{"compound": "Cu", "space_group": "Fm-3m", "method": "CHGNet 0.3.0 (machine-learned potential)", "Hill shear modulus [GPa]": 31.10, "Hill-averaged Young's modulus [GPa]": 87.96, "elastic stiffness coefficient c11 [GPa]": 188.8, "elastic stiffness coefficient c12 [GPa]": 161.9, "elastic stiffness coefficient c44 [GPa]": 53.96, "isotropic Poisson ratio (VRH)": 0.414, "experiment": "shear modulus 46 GPa (99.90% pure), Young's modulus 117 GPa (fcc), C11 168 GPa (fcc, single crystal), C12 121.4 GPa (single crystal, 300 K), C44 75.4 GPa (fcc), Poisson's ratio 0.35 (fcc)"}
{"compound": "GeN₄Si₂", "space_group": "Pm, no. 6", "method": "GGA-PBEsol", "Hill shear modulus [GPa]": 102.9, "Hill-averaged Young's modulus [GPa]": 267.2, "isotropic Poisson ratio (VRH)": 0.299, "theoretical Vickers hardness (Hv, empirical model) [GPa]": 15.54, "longitudinal wave speed cL in a polycrystal [km s⁻¹]": 9.512}
{"compound": "Hf₃Si₈Zr₅", "space_group": "Pm, no. 6", "method": "PET-MAD-S 1.6 (machine-learned potential)", "Hill shear modulus [GPa]": 89.58, "Hill-averaged Young's modulus [GPa]": 219.2}
{"compound": "Mg₃O₄Zn", "space_group": "P4/mmm, no. 123", "method": "LDA", "Hill shear modulus [GPa]": 123.1, "Hill-averaged Young's modulus [GPa]": 297.7, "elastic stiffness coefficient c11 [GPa]": 339.6, "elastic stiffness coefficient c12 [GPa]": 69.67, "elastic stiffness coefficient c13 [GPa]": 100.1}
{"compound": "CdSSeSn", "space_group": "Pmm2, no. 25", "method": "PET-OMAD-S (machine-learned potential)", "Hill shear modulus [GPa]": 21.49, "Hill-averaged Young's modulus [GPa]": 56.72, "isotropic Poisson ratio (VRH)": 0.319, "longitudinal wave speed cL in a polycrystal [km s⁻¹]": 3.617, "polycrystalline transverse sound velocity [km s⁻¹]": 1.863, "Debye temperature from elastic constants [K]": 218.6}
{"compound": "NaCl-type BaTe", "method": "GGA-PBE", "Hill shear modulus [GPa]": 16.56, "Hill-averaged Young's modulus [GPa]": 41.67, "elastic stiffness coefficient c11 [GPa]": 67.02, "elastic stiffness coefficient c12 [GPa]": 9.58, "elastic stiffness coefficient c44 [GPa]": 11.26}
{"compound": "BaO₉Sn₃Sr₂", "space_group": "P3̄m1, no. 164", "method": "rigid-ion Morse (force field)", "Hill shear modulus [GPa]": 92.13, "Hill-averaged Young's modulus [GPa]": 230.6, "elastic stiffness coefficient c11 [GPa]": 277.9, "elastic stiffness coefficient c12 [GPa]": 92.96, "elastic stiffness coefficient c13 [GPa]": 93.46, "elastic stiffness coefficient c33 [GPa]": 275.7}
{"compound": "CdH₂SnSr", "space_group": "P3m1, no. 156", "method": "MACE-MPA-0 (machine-learned potential)", "Hill shear modulus [GPa]": 21.15, "Hill-averaged Young's modulus [GPa]": 54.27, "elastic stiffness coefficient c11 [GPa]": 83.67, "elastic stiffness coefficient c12 [GPa]": 44.34, "elastic stiffness coefficient c13 [GPa]": 25.57, "elastic stiffness coefficient c33 [GPa]": 44.88}
{"compound": "CIn₂N", "space_group": "R3̄m, no. 166", "method": "PET-OMat-S (machine-learned potential)", "Hill shear modulus [GPa]": 73.66, "Hill-averaged Young's modulus [GPa]": 187.2, "elastic stiffness coefficient c11 [GPa]": 242.4, "elastic stiffness coefficient c12 [GPa]": 94.77, "elastic stiffness coefficient c13 [GPa]": 77.41, "elastic stiffness coefficient c33 [GPa]": 242.6}
{"compound": "Ge₅Pb", "space_group": "P3m1, no. 156", "method": "MACE-MPA-0 (machine-learned potential)", "Hill shear modulus [GPa]": 25.06, "Hill-averaged Young's modulus [GPa]": 65.44, "elastic stiffness coefficient c11 [GPa]": 93.51, "elastic stiffness coefficient c12 [GPa]": 38.30, "elastic stiffness coefficient c13 [GPa]": 35.13, "elastic stiffness coefficient c33 [GPa]": 101.8}
{"compound": "MoPtTi₂", "space_group": "Fm3̄m, no. 225", "method": "PET-OMat-S (machine-learned potential)", "Hill shear modulus [GPa]": 81.59, "Hill-averaged Young's modulus [GPa]": 213.8, "elastic stiffness coefficient c11 [GPa]": 323.3, "elastic stiffness coefficient c12 [GPa]": 119.4, "elastic stiffness coefficient c44 [GPa]": 70.26, "isotropic Poisson ratio (VRH)": 0.310}
{"compound": "CdCl2-type Cl₂Mn", "system": "in the unit cell of CdCl₂", "method": "rev-vdW-DF2", "Hill shear modulus [GPa]": 8.04, "Hill-averaged Young's modulus [GPa]": 19.69, "elastic stiffness coefficient c11 [GPa]": 43.97, "elastic stiffness coefficient c12 [GPa]": 14.62, "elastic stiffness coefficient c13 [GPa]": 2.62, "elastic stiffness coefficient c33 [GPa]": 10.12}
{"compound": "OSSn", "space_group": "P2₁3, no. 198", "method": "GGA-PBEsol", "Hill shear modulus [GPa]": 16.39, "Hill-averaged Young's modulus [GPa]": 46.47, "elastic stiffness coefficient c11 [GPa]": 115.4, "elastic stiffness coefficient c12 [GPa]": 82.47, "elastic stiffness coefficient c44 [GPa]": 16.34}
{"compound": "perovskite CdCsF₃", "method": "GGA-PBEsol", "Hill shear modulus [GPa]": 26.57, "Hill-averaged Young's modulus [GPa]": 70.03, "elastic stiffness coefficient c11 [GPa]": 113.3, "elastic stiffness coefficient c12 [GPa]": 39.45, "elastic stiffness coefficient c44 [GPa]": 21.26, "experiment": "shear modulus 28.5 GPa (single crystal), C11 107.8 GPa (elastic wave velocities), C12 40.5 GPa (elastic wave velocities), C44 25 GPa (elastic wave velocities)"}
{"compound": "N₂ScY", "space_group": "P4/mmm, no. 123", "method": "GGA-PBEsol", "Hill shear modulus [GPa]": 141.2, "Hill-averaged Young's modulus [GPa]": 338.2, "elastic stiffness coefficient c11 [GPa]": 372.4, "elastic stiffness coefficient c12 [GPa]": 93.63, "elastic stiffness coefficient c13 [GPa]": 91.50, "elastic stiffness coefficient c33 [GPa]": 380.7}
{"compound": "wurtzite InN", "space_group": "P6₃mc, no. 186", "method": "PBE+D3(BJ)", "remark": "doubtful", "Hill shear modulus [GPa]": 51.06, "Hill-averaged Young's modulus [GPa]": 135.2, "elastic stiffness coefficient c11 [GPa]": 203.3, "elastic stiffness coefficient c12 [GPa]": 101.9, "elastic stiffness coefficient c13 [GPa]": 82.91, "elastic stiffness coefficient c33 [GPa]": 211.9, "experiment": "C12 104 GPa (298 K); InN (P63mc): C11 225 GPa (film, grazing-incidence inelastic x-ray scattering), C13 108 GPa (film, grazing-incidence inelastic x-ray scattering), C33 265 GPa (film, grazing-incidence inelastic x-ray scattering)"}